hybrid DFT (HSE06) gives Sr2GeSe4 in Ama2 a computed energy band gap of 2.7 eV. As measured, Sr2GeSe4 (Ama2) has a band gap of 2.0 eV (optical).

hybrid DFT (HSE06) predicts that AcLi2BSeS3 in Cm has a computed energy band gap of 2.6 eV.

hybrid DFT (HSE06) gives Ni3VSe4 in P-43m a computed energy band gap of 0.0 eV.

DFT (LDA) predicts that SbSeBr (antimony selenobromide) in P21/m has a computed energy band gap of 0.7 eV. When SbSeBr (SbSI type, Pnma) is measured, the band gap is 1.84 eV.

DFT (r2SCAN) predicts that ordered Sn0.375Si0.125Ge0.5 in Cm (uniaxial strain ε = -3% along [001]) has a computed energy band gap of 0.0 eV.

revPBE0 predicts that CdMgLi2Sb2 in P-4m2 has a computed energy band gap of 2.3 eV.

HSEsol predicts that BiNO2F6 in Cmmm has a computed energy band gap of 5.2 eV.

DFT (LDA) gives PtBa2Se in P4/mmm a computed energy band gap of 1.2 eV.

PBEsol+DMFT gives CuMo3 in Pm-3n a computed energy band gap of 0.0 eV.

DFT (LDA) predicts that SnCsF2Br in Cm has a computed energy band gap of 2.9 eV.

mBJ gives Al3PAs2 in I-4m2 (under 1 GPa pressure) a computed energy band gap of 2.2 eV.

MS1 predicts that BaSr3Mg2Sb2As2 in Cm has a computed energy band gap of 1.1 eV.

optB88-vdW gives Zn2RhCoHf8 in I4/mmm a computed energy band gap of 0.0 eV.

hybrid DFT (HSE06) predicts that TlMgAs in P4/nmm has a computed energy band gap of 0.3 eV.

r²SCAN+rVV10 predicts that Ga2Ti2La in I4/mmm (in the LaSc2Ga2 lattice) has a computed energy band gap of 0.0 eV.

r²SCAN+rVV10 predicts that NiZr3O in Cmcm has a computed energy band gap of 0.0 eV.

hybrid DFT (HSE06) gives Ag2Y2Se3S in Cm (under 2 GPa pressure) a computed energy band gap of 2.6 eV.

GW (G₀W₀@HSE06) gives SrPb4SeS4 in Imm2 a computed energy band gap of 1.5 eV.

DD-r²SCANH gives K5YBa2S6 in C2/m a computed energy band gap of 3.2 eV.

hybrid DFT (HSE06) predicts that TaHf2N3 in C2/m has a computed energy band gap of 0.0 eV.

DD-RSH-CAM gives MgIn2O4 (magnesium indium oxide) in R3m a computed energy band gap of 4.3 eV.

B1WC predicts that FeCsF6 in R-3m has a computed energy band gap of 3.5 eV.

LC-ωPBE predicts that Ga2BP3 in Cmc21 has a computed energy band gap of 6.2 eV.

mTASK predicts that InSbTe2 in Cm has a computed energy band gap of 0.0 eV.

hybrid DFT (HSE06) gives CuLiSi4P6 in Cm a computed energy band gap of 0.5 eV.

hybrid DFT (HSE06) predicts that Nb3TaAsP3 in Pmm2 has a computed energy band gap of 0.0 eV.

HSE12 gives LiCsH4N2 in Pm a computed energy band gap of 4.1 eV.

DFT-PBEsol predicts that Zn3LaGe in Cm (in the LaAu3Ge lattice) has a computed energy band gap of 0.0 eV.

HSE06+D3(BJ) gives Pt4La4IBr3 in Cm a computed energy band gap of 1.5 eV.

DFT (LDA) predicts that AlTl2H5 in P4/mmm has a computed energy band gap of 0.4 eV.

AK13 predicts that GaB2P2Sb in P3m1 (under 5 GPa pressure) has a computed energy band gap of 0.7 eV.

BEEF-vdW gives Pd2NbCd in P4/mmm a computed energy band gap of 0.0 eV.